Computed values

With DFT-r2SCAN, we obtain for tetragonal In2GaAl2As5 [I-4m2, no. 119] a direction-averaged hole mass m_h (harmonic mean) of 0.161 m_0, a Hill-averaged shear modulus G_H of 37.86 GPa, a Young's modulus (Voigt–Reuss–Hill average) of 95.76 GPa, a second-order elastic constant C11 of 126.4 GPa and a second-order elastic constant C12 of 26.45 GPa.
Calculations on tetragonal Y2SeO6 [I-42m, no. 121] with DFT-PBEsol (remark: doubtful) yield a direction-averaged hole mass m_h (harmonic mean) of 2.200 m_0.
With rVV10, we obtain for C16H8F2N2Se2 [P21/c] an avg. 1NN shell distance (Se site) of 1.891 angstrom.
With DFT-PBEsol, we obtain for orthorhombic ZrCoNi [Cmcm, no. 63] (at the lattice parameters of TaCoNi) a Debye temperature from elastic wave velocities of 399.9 K.
With GFN1-xTB (tight binding), we obtain for monoclinic Zr2Se5S [Pm, no. 6] a Hill-averaged shear modulus G_H of 23.41 GPa, a Young's modulus (Voigt–Reuss–Hill average) of 60.26 GPa and a ν_VRH of 0.287.
With HSE06+D3(BJ), we obtain for triclinic C26H26Br2N2O3 [P-1, no. 2] (remark: doubtful: the cell isn't fully relaxed) a calculated band gap of 1.77 eV.
With vdW-DF-cx, we obtain for cubic Ba2LaCoO6 [Fm-3m, no. 225] (remark: doubtful: it includes the strain energy of another functional's geometry) a ΔH_f of -2.52 eV atom⁻¹.
With r²SCAN+rVV10, we obtain for rhombohedral NbNi4 [R-3m, no. 166] a ΔH_f of 0.17 eV atom⁻¹.
With rev-vdW-DF2, we obtain for rhombohedral HfSe2 [R-3m, no. 166] a calculated band gap of 0.37 eV. Experiment gives HfSe2 (P-3m1) a band gap of 1.1 eV.
With DFT (LDA), we obtain for hexagonal CuPd6Sb2 [P-62m, no. 189] (remark: doubtful: it includes the strain energy of another functional's geometry) a ΔH_f of -0.28 eV atom⁻¹.
With N12, we obtain for triclinic Ni6In2Sn4BiSb [P1, no. 1] a calculated band gap of 0.00 eV.
Calculations on rhombohedral TiWCo9Cu [R3m, no. 160] (uniaxial strain ε = -0.75% along [1-100]) with PBEsol+DMFT yield a max. long-lived d moment (PM state) of 0.650 Bohr magnetons, an instantaneous d-shell moment (maximum over sites) of 1.613 Bohr magnetons and a ratio of the quasiparticle effective mass to the band mass of 1.834.
With vdW-DF, we obtain for VSn [P6/mmm] (+2% biaxial strain in the (10-10) plane) an electronic density of states near the Fermi level (within about 0.2 eV) of 0.876 states/eV per atom.
With MACE-MPA-0 (machine-learned potential), we obtain for tetragonal V8Ta [I4/mmm, no. 139] (+0.75% (001) biaxial strain) a strain-induced change in total energy of 1.203 meV per atom and a mean biaxial stress (tension positive) of 1.832 GPa.
Calculations on triclinic C9H5N [P-1, no. 2] (P = 1 GPa) with AK13 yield a calculated E_g (direct) of 3.111 eV.
Calculations on tetragonal Ti2CoCu [P4/mmm, no. 123] (at the lattice parameters of Ti2CoAu) with DFT-PBEsol (remark: doubtful: it relaxed to a cell whose proportions differ from the given one's by over 8%) yield a magnetic moment of 0.24 Bohr magnetons per atom.